ZrNi2As2 (space group I4/mmm) was studied in GGA-PBEsol, where its volume equals 14.7 Å³/atom.
Ni2AgCuIn8 (space group P422) was studied in GGA-PBEsol, where its volume equals 19.2 Å³/atom.
NbMoRu2Co2 (space group Cm) (under biaxial strain of -1% in the (001) plane) was studied in GGA-PBEsol, where its volume equals 13.0 Å³/atom.
Within r²SCAN, Mg2Cd5STe6 (space group Cm) (-2% uniaxial strain parallel to [010]) is found to have a volume of 32.9 Å³/atom.
Within GGA-PBEsol, L12 CoPt3 is found to have a volume of 14.0 Å³/atom. As measured, it has a volume of 14.06 Å³/atom (diffraction).
Within r²SCAN, BaZn2P2 (space group P-3m1) is found to have a volume of 22.1 Å³/atom. When BaZn2P2 (I4/mmm) is measured, the volume is 21.37 Å³/atom (diffraction).
Within rev-vdW-DF2, Sr2NiO2Br2 (space group I4/mmm) (antiferromagnetic order between adjacent (001) planes) is found to have a volume of 19.6 Å³/atom.
LaScCu2O4 (space group P-3m1) was studied in HSE, where its volume equals 15.6 Å³/atom.
W2MoS6 (space group P-6m2) was studied in r2SCAN+D3(BJ), where its volume equals 18.5 Å³/atom.
Within r2SCAN+rVV10, Si2H4O2SSe (space group Pc) is found to have a volume of 14.0 Å³/atom.
Zr3CO (space group R-3) was studied in SevenNet-0 (machine-learned potential), where its volume equals 15.1 Å³/atom.
Cr2Hf2C3 (space group R3m) (-1% biaxial strain in the (10-10) plane) was studied in r²SCAN, where its volume equals 11.3 Å³/atom.